Calculated properties

Task: estimate the HSE06@PBE result for tetragonal MgO4S in I-4, no. 82.
Answer: calculated smallest direct gap 7.447 eV

Q: What does PW91 give for NaNCO in R3m?
A: The calculated smallest direct gap is 4.646 eV.

Q: What does GW (G₀W₀@PBEsol) give for w-BN in P63mc (-0.8% biaxial strain in the (11-20) plane)?
A: The calculated smallest direct gap is 10.30 eV.
Experimentally, BN (hexagonal (layered), P63/mmc) has a smallest direct gap of 6.42 eV (film, 300 K, photocurrent excitation spectroscopy).

Q: What does LDA (VWN) give for 1T-S2Sn (P = 1.5 GPa)?
A: The calculated smallest direct gap is 1.331 eV.
Experiment gives S2Sn (CdI2 type, P-3m1) at ambient pressure a smallest direct gap of 2.88 eV (single crystal, forbidden direct transitions, optical absorption).

Task: estimate the HSE06@PBE result for CaAl2Si2-type BaMg2As2 in P-3m1.
Answer: calculated smallest direct gap 2.243 eV

Q: What does HSEsol give for trigonal GaN2Sc in P3m1, no. 156 (keeping the GaAlN2 lattice)?
A: The calculated smallest direct gap is 4.504 eV.

Q: What does B3LYP give for zinc-blende GaSb in F-43m, no. 216?
A: The calculated smallest direct gap is 1.006 eV.
Experiment gives it a band gap of 0.67 eV (zincblende, 300 K).

Q: What does HSE03 give for tetragonal B2GaN2P in I-4m2, no. 119 (+2.4% biaxial strain parallel to (001))?
A: The calculated smallest direct gap is 1.712 eV.

Q: What does HSE06 give for tetragonal Al2AsInP2 in I-4m2, no. 119 (keeping the GaAl2P2As lattice)?
A: The calculated smallest direct gap is 2.458 eV.

Task: estimate the GW (G₀W₀@PBE) result for vacancy-ordered double perovskite Rb2SnCl6 in Fm-3m (at 2 GPa).
Answer: calculated smallest direct gap 4.791 eV
Experimentally, Rb2SnCl6 (Fm-3m) at ambient pressure has an optical gap of 4.42 eV (powder, diffuse reflectance).

Q: What does HSE06 give for calcite-type CCdO3 (-0.75% [0001] uniaxial strain)?
A: The calculated smallest direct gap is 5.655 eV.

Q: What does PBE0 give for zinc-blende BP ((001) plane strained biaxially by +2.4%, remaining dimensions unchanged)?
A: The calculated smallest direct gap is 4.749 eV.
In experiments on BP (F-43m), the smallest direct gap is 4.25 eV (film, photo- and electroreflectance).

Q: What does GW (G₀W₀@LDA) give for antifluorite Li2Te?
A: The calculated smallest direct gap is 4.552 eV.

Q: What does LDA give for tetragonal HfO4Ti in I41/amd, no. 141?
A: The calculated smallest direct gap is 3.557 eV.

Q: What does GW (G₀W₀@PBE) give for zinc-blende BeSe in F-43m, no. 216?
A: The calculated smallest direct gap is 5.749 eV.
Experiment gives it a smallest direct gap of 5.5 eV (zincblende, direct gap at zone centre).

Q: What does GW (G₀W₀@PBE) give for antifluorite Na2S (-2% biaxial strain parallel to (001))?
A: The calculated smallest direct gap is 4.307 eV.